| Crystal | Space group | observed | Functional | Average volume per atom [Å3/atom] |
|---|---|---|---|---|
| Mg3RuPd2Ge3 | P-62m, #189 | - | SOGGA | 15.7 |
| Pt2Cu3 | P42/m | - | r2SCAN | 13.1 |
| Mg4IrRhGe2 | P-6m2, #187 | - | PBEsol | 17.1 |
| BaVSn2F8 | P-1 | - | r2SCAN+D3(BJ)-ATM | 16.0 |
| L21 TiNi2Ga | - | volume = 12.71 Å³/atom (diffraction) | PBEsol | 12.3 |
| Ga12Sn3Sb6Te2S | Fmm2, #42 | - | PBE0 | 28.6 |
| AgCuIn4 | P4/mmm, #123 | - | r2SCAN | 22.4 |
| Li2Al2SeTe3 | C2, #5 | - | HSE06 | 28.1 |
| Al5AsTe2Se2 | Immm, #71 | - | LDA | 20.9 |
| Mg3Ir2RhGa3 | P-62m | - | PBEsol | 15.3 |
| AgCdAlTe3 | Cm | - | r2SCAN | 32.3 |
| HfGe6C7 | Imm2, #44 | - | PBEsol | 12.4 |